Computed values

## InPd2Dy5 in P212121, no. 19
DFT-r2SCAN results
remark: 4f levels left out
calculated electronic band gap: 0.00 eV

## ZnSnF6 in R-3
DFT-HSE06 results
calculated electronic band gap: 6.21 eV

## K2BaO2 in R-3m
r2SCAN+rVV10 results
calculated electronic band gap: 1.92 eV

## La3CuGeS7 in P63
DFT-r2SCAN results
calculated electronic band gap: 2.07 eV
experimental value: band gap 2.57 eV (hexagonal, approximate value)

## Ga2RuAc in Cmcm, no. 63
DFT-r2SCAN results
calculated electronic band gap: 0.00 eV

## KLuS2 (potassium lutetium sulfide) in R-3m, no. 166
DFT-HSE06 results
calculated electronic band gap: 3.27 eV
experimental value: optical gap 4.03 eV (at room temperature, by photoluminescence excitation, on Eu-doped single-crystalline platelets)

## GaTi2Zr in Cmcm, no. 63
DFT-r2SCAN results
calculated electronic band gap: 0.00 eV

## Ga2IrNi2 in Immm, no. 71
DFT (LDA) results
calculated electronic band gap: 0.00 eV

## NiInAsO6 in P312
r2SCAN+rVV10 results
calculated electronic band gap: 1.57 eV

## BaLu3Ir4 in P4/mmm
DFT-r2SCAN results
calculated electronic band gap: 0.00 eV

## Co4FeMnGe2 in P4/mmm, no. 123
DFT-r2SCAN results
calculated electronic band gap: 0.00 eV

## ZnIr3 in Pm-3m, no. 221
DFT-r2SCAN results
calculated electronic band gap: 0.00 eV

## fluorite-type scandium(II) hydride in Fm-3m, no. 225
DFT-r2SCAN results
calculated electronic band gap: 0.00 eV

## BeZnO2 in Pna21, no. 33
DFT-r2SCAN results
calculated electronic band gap: 3.52 eV

## SnSrS2 in P21/c, no. 14
DFT-HSE06 results
calculated electronic band gap: 1.85 eV

## PdMg3 in P63/mmc, no. 194
DFT-r2SCAN results
calculated electronic band gap: 0.00 eV